{"formula": "Al2 Ga2 P3 Sb1", "sg": "C2, No. 5", "case": "6 GPa", "xc": "LDA", "remark": "without LO-TO splitting", "highest zone-center phonon [cm-1]": 483}
{"formula": "LaYAg2", "sg": "Fm-3m", "xc": "PET-OMat-S (machine-learned potential)", "remark": "without LO-TO splitting", "highest zone-center phonon [cm-1]": 118}
{"formula": "Mo2NbSi2", "sg": "P4/mbm", "xc": "SevenNet-l3i5 (machine-learned potential)", "remark": "without LO-TO splitting", "highest zone-center phonon [cm-1]": 407}
{"formula": "cubic Mn₃Ga", "sg": "Fm3̄m, No. 225", "xc": "MACE-MPA-0 (machine-learned potential)", "remark": "without LO-TO splitting", "highest zone-center phonon [cm-1]": 224}
{"formula": "Ba2 Cr1 O5 S1 Ta1", "sg": "I4mm, No. 107", "xc": "r2SCAN", "remark": "not the ground state; without LO-TO splitting", "highest zone-center phonon [cm-1]": 714}
{"formula": "Al-Pt compound Al₃Pt", "sg": "Pm3̄m, No. 221", "xc": "HSE06", "remark": "without LO-TO splitting", "highest zone-center phonon [cm-1]": 347}
{"formula": "barium strontium gold antimonide BaSrAuSb", "sg": "F4̄3m, No. 216", "xc": "r2SCAN", "remark": "without LO-TO splitting", "highest zone-center phonon [cm-1]": 104}
{"formula": "aluminum niobate", "sg": "P2/c, No. 13", "xc": "PBEsol", "remark": "without LO-TO splitting", "highest zone-center phonon [cm-1]": 828}
{"formula": "HZnOF", "sg": "Pnma", "case": "+3% shear strain between [100] and [010]", "xc": "r2SCAN", "remark": "without LO-TO splitting", "highest zone-center phonon [cm-1]": 3689}
{"formula": "strontium hafnium aluminum oxide Sr₂HfAlO₆", "sg": "Fm3̄m, No. 225", "xc": "MACE-MPA-0 (machine-learned potential)", "remark": "without LO-TO splitting", "highest zone-center phonon [cm-1]": 737}
{"formula": "yttrium niobium sulfide YNbS₄", "sg": "P2/c, No. 13", "xc": "PBEsol", "remark": "without LO-TO splitting", "highest zone-center phonon [cm-1]": 426}
{"formula": "hexagonal chromium disilicide", "xc": "LDA", "remark": "without LO-TO splitting", "highest zone-center phonon [cm-1]": 486, "experimental value": "highest zone-centre phonon 456 cm⁻¹ (the highest Raman-active mode, at 295 K, by Raman spectroscopy, on a single crystal)"}
{"formula": "Sc-Nb-Rh compound ScNbRh₄", "sg": "F4̄3m, No. 216", "xc": "HSE06", "remark": "without LO-TO splitting", "highest zone-center phonon [cm-1]": 327}
{"formula": "Ag2 O4 Si1 Zn1", "sg": "Pc, No. 7", "xc": "PET-MAD-S 1.6 (machine-learned potential)", "remark": "without LO-TO splitting", "highest zone-center phonon [cm-1]": 907}
{"formula": "dititanium nitride", "sg": "Cmcm, No. 63", "xc": "GFN1-xTB (tight binding)", "remark": "doubtful: it relaxed to a cell whose proportions differ from the given one's by over 8%; without LO-TO splitting", "highest zone-center phonon [cm-1]": 353}
{"formula": "Hf-Pt-Pd-Au compound HfPtPdAu", "sg": "I4̄m2, No. 119", "xc": "BEEF-vdW", "remark": "without LO-TO splitting", "highest zone-center phonon [cm-1]": 159}